Computed values

Bi2AlScO6 (Cm) by r2SCAN+D3(BJ) -> static k value 23.8
SrCuAsF (P4/nmm), +2.25% shear strain between [100] and [001] by r²SCAN -> mean nearest-neighbour distance 2.446 Å, shortest bond length from As to its first coordination sphere 2.424 Å, longest center-to-vertex distance in the As coordination polyhedron 2.433 Å
PtHf2S4Se2 (C2/m) by HSE06+D3(BJ) -> calculated electronic band gap 0.90 eV
HgTe (F-43m), -1.5% uniaxial strain along [110] by TM -> calculated electronic band gap 0.00 eV; vs experiment: unstrained HgTe (F-43m): band gap = 0 eV (a semimetal, at an unstated temperature)